Calculated properties

With an independent-particle absorption spectrum (r2SCAN, shifted to HSE06's gap), we obtain for rhombohedral CaSb₂Te₄ (R-3m) a calculated absorption onset offset E_onset − Eg of 0.08 eV, a birefringence at 589 nm of 0.926 and an index of refraction at 589 nm of 5.44.
With DFT (r2SCAN), we obtain for the (10-11) face of rhombohedral Ir₃VHf₂ (R-3m) a surface energy of 2.57 J/m2.
Calculations on rhombohedral BiYO₃ (R3c) with hybrid DFT (HSE06) yield a calculated VBM–CBM gap of 4.25 eV. In experiments on BiYO3 (defective fluorite-type cubic, Fm-3m), the smallest direct gap is 3.6 eV (film, spectroscopic ellipsometry and optical transmission).
Calculations on chalcopyrite AgAlSe2 (I-42d) with Meep, on r2SCAN+rVV10 with the gap of HSE06 yield a wire-grid PER at 193 nm of 33.5 dB and a wire-grid polarizer transmittance at 193 nm of 25 %.
With r2SCAN+U, we obtain for columbite cobalt niobate (remark: the magnetic order is undecided) a magnetization M of 0.33 Bohr magnetons per atom.
Calculations on tetragonal MgCu₂SiTe₄ (I-42m) with Boltzmann equation in the hybrid HSE06 yield a coherence (tunnelling) conductivity normalised to total κL at room temperature (HSE06 + BTE) of 1.40 %, a max-to-min anisotropy ratio of the phonon thermal conductivity at room temperature from HSE06 BTE calculations of 1.20, a phonon thermal conductivity κph in the direction where it is lowest, from the Boltzmann equation with HSE06 at room temperature of 4.82 W/(m·K), an average frequency-normalised phonon broadening at room temperature at the HSE06 level of 1.3 % and a HSE06-BTE ⟨κl⟩ at room temperature of 5.46 W/(m·K).
Calculations on rhombohedral Zr₄MgN₅ (R-3m) with r2SCAN, from the optical spectrum yield a free-carrier plasma frequency ωp of 5.31 eV.
Calculations on rhombohedral In₂MgN₂ (R-3m) with hybrid DFT (HSE06) yield a calculated smallest valence-to-conduction band separation at the same k-point of 1.13 eV.
Calculations on rhombohedral CdMg₄Te₅ (R3m) with DFT (r2SCAN) yield a crystallographic density Dx of 4.13 g/cm^3, a signed distance to the hull of all other phases (positive above) of 2 meV atom⁻¹ and an E_coh of 2.89 eV/atom.
Calculations on orthorhombic InAu₂Mg₃ (Pmc2₁) with DFT (r2SCAN) yield a magnetization M of 0.00 Bohr magnetons per atom.
With G0W0 from r2SCAN, we obtain for triclinic Ir₃Ti₄ (P-1) a G0W0 electron lifetime at 2 eV of 3.06 fs, an electron λ_inel (2 eV, G₀W₀) of 0.8 nm, an electron λ_inel (5 eV, G₀W₀) of 0.6 nm, a hot-hole lifetime at 2 eV (G0W0) of 8.3 fs and a G0W0 hole inelastic mean free path at 2 eV of 2.6 nm.
Calculations on orthorhombic Zn₃Na₄S₅ (Pnma) with DFT (r2SCAN) yield a magnetization M of 0.00 Bohr magnetons per atom.